| crystal | space group | case | theory | remark | net magnetization [Bohr magnetons per atom] | observed |
|---|---|---|---|---|---|---|
| CmO2 | Fm-3m | biaxially strained by -1.5% in the (111) plane, cell otherwise fixed | PBEsol+SOC | - | 1.86 | - |
| GaO12V3Y4 | P-1 | - | DFT (r2SCAN) | - | 0.30 | - |
| Fe3Sn | P6_3/mmc | -0.5% [1-100] uniaxial strain | HISS | doubtful: the cells may be in different spin or electronic states, so their differences needn't come from the stated change | 2.12 | Fe3Sn (P63/mmc): net moment 1.7 μB/atom (at 2 K, by SQUID magnetometry, on a single crystal) |
| ZrFe2In5 | I4/mmm | - | DFT (r2SCAN) | - | 0.62 | - |
| Rh2MnIn | P4/mmm | spins up-up-down | hybrid DFT (HSE06) | - | 0.37 | - |
| C6H8Cl6Cu2N4 | P-1 | biaxially strained by -0.8% in the (001) plane | r2SCAN+D3(BJ) | not the ground state | 0.08 | - |
| LaMn2 | Fd-3m | constrained to the LaAl2 lattice | r2SCAN+rVV10 | - | 2.20 | - |
| CrCsO6S | P312 | ↑↑ spin arrangement | DFT (PBEsol) | - | 0.11 | - |
| Ca2O6PtRu | C2/m | - | mBEEF | - | 0.20 | - |
| Fe4Pd4Pt5 | I4/m | constrained to the Fe4Pd4Ni5 lattice | DFT (r2SCAN) | - | 1.16 | - |
| BaFeNiP2 | F222 | - | LDA+SOC | - | 0.00 | - |
| Ni2ZrSnO6 | R3 | spins ferromagnetic | DFT (r2SCAN) | - | 0.40 | - |
| BaCrF6 | Fm-3m | collinear up-up-down state | optPBE-vdW | - | 0.08 | - |
| CaIrLa2O6 | R-3 | constrained to the CaLa2CoO6 lattice | DFT (r2SCAN) | - | 0.10 | - |
| B2Co3Zn2 | Cmmm | - | hybrid DFT (HSE06) | doubtful: the cell isn't fully relaxed | 0.55 | - |
| BiF6Mo | R-3 | - | mBJ | - | 0.38 | - |